Mn2Rh3Ge, (010) film, about 13 Å thick (on the ordered crystal's own axes), with Re for the outermost Mn / HSE06 / computed E$_{gap}$: 0.00 eV
ordered Ag$_{2}$HgSnSe$_{0.5}$S$_{3.5}$ (P1) / HSE06 / computed E$_{gap}$: 1.02 eV
VMo$_{2}$B$_{2}$ (101) surface (P4/mbm), 6.9 Å film / HSE06 / computed E$_{gap}$: 0.00 eV
Pt2NiCuAl6 (Cm), (010) surface, 4.1 Å film / PBEsol / computed E$_{gap}$: 0.00 eV
SrCaNCl (11-20) surface (R3m), 3.7 Å film / HSE06 / computed E$_{gap}$: 1.67 eV
ordered Zn$_{0.125}$Hg$_{0.875}$Se$_{0.5}$Te$_{0.5}$ (P3m1) / B1WC (remark: doubtful: the run may have ended in a false, metastable or unconverged electronic or spin state) / computed E$_{gap}$: 0.34 eV
ordered Hf$_{0.5}$Ti$_{0.5}$SiO$_{4}$ (Imm2) / DD-RSH-CAM / computed E$_{gap}$: 5.02 eV
La$_{2}$YGa$_{3}$N$_{6}$ (C2) / vdW-DF / computed E$_{gap}$: 2.78 eV
Co$_{2}$Cu$_{2}$Ni (C2/m) / PBEsol / computed E$_{gap}$: 0.00 eV
MnSbS$_{2}$Cl (010) surface (Pnma), 3.8 Å film / HSE06 (remark: not the ground state) / computed E$_{gap}$: 3.06 eV
TiCrC (11-20) surface (R3m), 8.9 Å film / HSE06 / computed E$_{gap}$: 0.00 eV
GdPtP, film with its surfaces parallel to the (11-20) planes, about 10 Å thick, with La for the outermost Gd / r2SCAN / computed E$_{gap}$: 0.00 eV
Ta4Rh (I4/m), (110) surface, 5.0 Å film / HSE12+SOC / computed E$_{gap}$: 0.00 eV
B-Ta$_{2}$O$_{5}$ (001) surface, 8.0 Å film / PBEsol / computed E$_{gap}$: 2.93 eV; vs measured: bulk Ta2O5 (phase not stated): band gap = 3.9 eV
Hf2CuSi4 (Cmcm), (001) surface, 7.3 Å film / HSE06 / computed E$_{gap}$: 0.00 eV
Sc$_{2}$AlIn$_{3}$N$_{6}$ (P31m) / PBEsol / computed E$_{gap}$: 1.44 eV
ordered Hf$_{0.5}$Ti$_{0.5}$Ag (110) surface (P4mm), 7.1 Å film / HSE06 / computed E$_{gap}$: 0.00 eV
AcOH (R-3m), (10-10) surface, 7.2 Å film / HISS / computed E$_{gap}$: 3.80 eV
GaAlSbP (Pm) / HSE06@PBE / computed E$_{gap}$: 1.01 eV
V$_{2}$NiSi$_{2}$ (001) surface (C2/m), 7.6 Å film / HSE06 / computed E$_{gap}$: 0.00 eV
MgRuIn2 (Cmcm), (110) surface, 9.7 Å film / LDA / computed E$_{gap}$: 0.00 eV
ScHf$_{4}$N$_{4}$ (I4/m) / OFR2 / computed E$_{gap}$: 0.00 eV
Ni$_{6}$Ge$_{2}$Si (P-62m) / HSE06 / computed E$_{gap}$: 0.00 eV
Ru$_{3}$Ga$_{2}$Al, film with its surfaces parallel to the (010) planes, about 13 Å thick ({110} on the underlying cubic axes) / HISS / computed E$_{gap}$: 0.00 eV
Zr$_{2}$TiAl$_{3}$ (P6$_{3}$/mmc) / r2SCAN+SOC / computed E$_{gap}$: 0.00 eV
ordered Mg$_{0.2}$Cd$_{0.8}$O (100) surface (I-4), 15.7 Å film / mTASK / computed E$_{gap}$: 0.75 eV
La$_{2}$SnI$_{2}$ (P-3m1), 2D slab, 1 layer / HSE06+D3 / computed E$_{gap}$: 0.58 eV
Hf$_{2}$Zn$_{2}$Ga (110) surface (Cmmm), 4.0 Å film / HSE12+SOC / computed E$_{gap}$: 0.00 eV
MnGa$_{2}$O$_{4}$ (110) surface (C2/m), 5.7 Å film / HSE06 (remark: not the ground state) / computed E$_{gap}$: 2.40 eV
SnGe$_{3}$Si$_{9}$C (Cm) / LDA / computed E$_{gap}$: 0.00 eV
alpha-Zr$_{2}$N$_{2}$S / HISS / computed E$_{gap}$: 1.86 eV; vs measured: Zr2N2S (P63/mmc): optical gap = 2.9 eV (film, nanostructure, 99 nm, ellipsometry)
Pd$_{3}$PtZn$_{2}$ (P4/mmm) / HSEsol / computed E$_{gap}$: 0.00 eV